Benchmark for Na3VOS3 (Pnma)

Volume
- calculated, r²SCAN+rVV10: 20.6 Å³/atom
- calculated, r²SCAN: 21.02 Å³/atom
- experiment: 21.05 Å³/atom (diffraction)